Computed values

formula; space group; case; method; remark; result; experiment
zinc titanium nitride; I-42d; (001)-plane biaxial strain: +4.5%; DFT (r2SCAN); -; "cell parameter a 4.789 Å; cell length c 8.589 Å; density ρ 4.763 g/cm^3; mean nearest-neighbour (NN) spacing 1.972 Å; shortest center-to-vertex distance in the Ti coordination polyhedron 1.936 Å; longest Ti bond length in the first coordination shell 1.936 Å"; -
CsRbY2Se4; P-6m2; -; DFT (r2SCAN); -; "cell parameter a 4.231 Å; cell length c 16.32 Å; density ρ 4.674 g/cm^3; mean nearest-neighbour (NN) spacing 3.050 Å"; -
MgGaAlSeS2Te; P1; (001)-plane biaxial strain: -1.6%; DFT (r2SCAN); -; "cell parameter a 5.584 Å; length of lattice vector b 5.835 Å; cell length c 6.628 Å; density ρ 3.679 g/cm^3; mean nearest-neighbour (NN) spacing 2.365 Å; shortest center-to-vertex distance in the S coordination polyhedron 2.269 Å"; -
CN6O; Pnma; at 4 GPa; r2SCAN+D3(BJ); -; "cell parameter a 5.139 Å; length of lattice vector b 5.177 Å; cell length c 13.13 Å; density ρ 2.130 g/cm^3; mean nearest-neighbour (NN) spacing 1.171 Å; shortest center-to-vertex distance in the N coordination polyhedron 1.119 Å"; CN6O (Pnma): a = 5.431, b = 5.797, c = 13.8 Å (150 K, diffraction, on the paper's own axes)
ilmenite NiTiO3; R-3; -0.5% uniaxial strain along [0001]; hybrid DFT (HSE06); not the ground state; "cell parameter a 5.029 Å; cell length c 13.71 Å; density ρ 5.127 g/cm^3; mean nearest-neighbour (NN) spacing 1.896 Å; shortest center-to-vertex distance in the Ti coordination polyhedron 1.858 Å; longest Ti bond length in the first coordination shell 2.087 Å"; "unstrained NiTiO3 (R-3): density = 5.08 g/cm³; unstrained NiTiO3 (ilmenite, R-3): a = 5.031, c = 13.788 Å (298 K)"
ordered Mg0.2Cd0.8O; I4/m; -; DFT (r2SCAN); -; "cell parameter a 7.315 Å; cell length c 4.623 Å; density ρ 7.437 g/cm^3; mean nearest-neighbour (NN) spacing 2.224 Å"; -
titanium orthosilicate; F-43m; -; DFT (r2SCAN); -; "cell parameter a 7.897 Å; density ρ 1.887 g/cm^3; mean nearest-neighbour (NN) spacing 1.649 Å; shortest center-to-vertex distance in the Ti coordination polyhedron 1.801 Å; longest Ti bond length in the first coordination shell 1.801 Å"; -
TiFePt2; Fmmm; -; DFT (r2SCAN); -; "cell parameter a 5.497 Å; length of lattice vector b 5.500 Å; cell length c 7.645 Å; density ρ 14.19 g/cm^3; mean nearest-neighbour (NN) spacing 2.726 Å; average nearest-neighbor distance around Fe (CN = 12) 2.734 Å"; -
Hf2ZrC2N; I4mm; -; DFT-PBEsol; -; "cell parameter a 3.248 Å; cell length c 13.80 Å; density ρ 11.10 g/cm^3; mean nearest-neighbour (NN) spacing 2.278 Å"; -
HfVI6; C2/m; (0001)-plane biaxial strain: +1.5%; r2SCAN+D3(BJ); -; "cell parameter a 7.322 Å; length of lattice vector b 12.68 Å; cell length c 6.694 Å; density ρ 5.294 g/cm^3; mean nearest-neighbour (NN) spacing 2.831 Å; shortest center-to-vertex distance in the Hf coordination polyhedron 2.843 Å"; -
BaTiAs2; P63/mmc; -; DFT (r2SCAN); -; "cell parameter a 3.964 Å; cell length c 14.49 Å; density ρ 5.642 g/cm^3; mean nearest-neighbour (NN) spacing 2.800 Å; shortest center-to-vertex distance in the As coordination polyhedron 2.660 Å; longest As bond length in the first coordination shell 2.660 Å"; -
Sr2IrH5; I4mm; -; hybrid DFT (HSE06); -; "cell parameter a 5.328 Å; cell length c 7.837 Å; density ρ 5.560 g/cm^3; mean nearest-neighbour (NN) spacing 1.937 Å; shortest center-to-vertex distance in the Ir coordination polyhedron 1.680 Å; longest Ir bond length in the first coordination shell 1.758 Å"; Sr2IrH5 (fluorite-type metal lattice, Fm-3m): density = 5.46 g/cm³
NiPt5Cu4Ga2; C2/m; under 4 GPa; DFT (r2SCAN); -; "cell parameter a 7.838 Å; length of lattice vector b 6.945 Å; cell length c 6.121 Å; density ρ 15.02 g/cm^3; mean nearest-neighbour (NN) spacing 2.581 Å; shortest center-to-vertex distance in the Ni coordination polyhedron 2.611 Å"; -
ScGaN2; R-3m; -; DFT (r2SCAN); -; "cell parameter a 3.119 Å; cell length c 14.87 Å; density ρ 5.676 g/cm^3; mean nearest-neighbour (NN) spacing 2.171 Å; shortest center-to-vertex distance in the Ga coordination polyhedron 2.155 Å; longest Ga bond length in the first coordination shell 2.155 Å"; -
Hg4Zn2S3Se3; P3m1; (0001)-plane biaxial strain: -1.5%; DFT (r2SCAN); -; "cell parameter a 4.069 Å; cell length c 20.90 Å; density ρ 7.015 g/cm^3; mean nearest-neighbour (NN) spacing 2.488 Å; shortest center-to-vertex distance in the S coordination polyhedron 2.315 Å; longest S bond length in the first coordination shell 2.555 Å"; -
strontium trisulfide; P-42_1m; -; DFT (r2SCAN); -; "cell parameter a 6.752 Å; cell length c 3.961 Å; density ρ 3.380 g/cm^3; mean nearest-neighbour (NN) spacing 2.337 Å; average nearest-neighbor distance around Sr (CN = 12) 3.264 Å"; -
Au5Ag; Cmmm; uniaxial [010] strain of -0.5%; DFT (r2SCAN); -; "cell parameter a 4.100 Å; length of lattice vector b 12.48 Å; cell length c 4.097 Å; density ρ 17.32 g/cm^3; mean nearest-neighbour (NN) spacing 2.898 Å; shortest center-to-vertex distance in the Ag coordination polyhedron 2.898 Å"; -
tetragonal zirconium oxide; -; -; DFT (r2SCAN); -; "cell parameter a 3.603 Å; cell length c 5.226 Å; density ρ 6.032 g/cm^3; mean nearest-neighbour (NN) spacing 2.077 Å; closest interatomic contact involving zirconium 2.077 Å"; a = 5.11 Å (tetragonal, face-centred fluorite-type cell), density = 6.1 g/cm³ (tetragonal, theoretical density)
CdHgSTe; Pmm2; (001)-plane biaxial strain: +1.6%; DFT (r2SCAN); -; "cell parameter a 4.508 Å; length of lattice vector b 4.510 Å; cell length c 11.94 Å; density ρ 6.466 g/cm^3; mean nearest-neighbour (NN) spacing 2.678 Å; shortest center-to-vertex distance in the Cd coordination polyhedron 2.578 Å"; -
Cd5SSe3Te; R3m; under 4 GPa; hybrid DFT (HSE06); -; "cell parameter a 4.262 Å; cell length c 52.36 Å; density ρ 5.797 g/cm^3; mean nearest-neighbour (NN) spacing 2.586 Å; shortest center-to-vertex distance in the Cd coordination polyhedron 2.486 Å; longest Cd bond length in the first coordination shell 2.760 Å"; -
HfPtS3Se; Cm; -; r2SCAN+D3(BJ); -; "cell parameter a 6.273 Å; length of lattice vector b 3.621 Å; cell length c 11.31 Å; density ρ 7.094 g/cm^3; mean nearest-neighbour (NN) spacing 2.487 Å; lattice parameter β (conventional cell) 90.06 deg"; -
NbMoSe3Te; P3m1; (0001)-plane biaxial strain: -3%; r2SCAN+D3(BJ); -; "cell parameter a 3.337 Å; cell length c 13.30 Å; density ρ 7.164 g/cm^3; mean nearest-neighbour (NN) spacing 2.575 Å; shortest center-to-vertex distance in the Mo coordination polyhedron 2.519 Å; longest Mo bond length in the first coordination shell 2.699 Å"; -
Zn4S3Te; P3m1; -; DFT (r2SCAN); -; "cell parameter a 3.939 Å; cell length c 12.91 Å; density ρ 4.644 g/cm^3; mean nearest-neighbour (NN) spacing 2.364 Å"; -
LaSc2Al3; P4/mmm; -; DFT (r2SCAN); -; "cell parameter a 3.502 Å; cell length c 10.69 Å; density ρ 3.923 g/cm^3; mean nearest-neighbour (NN) spacing 2.991 Å"; -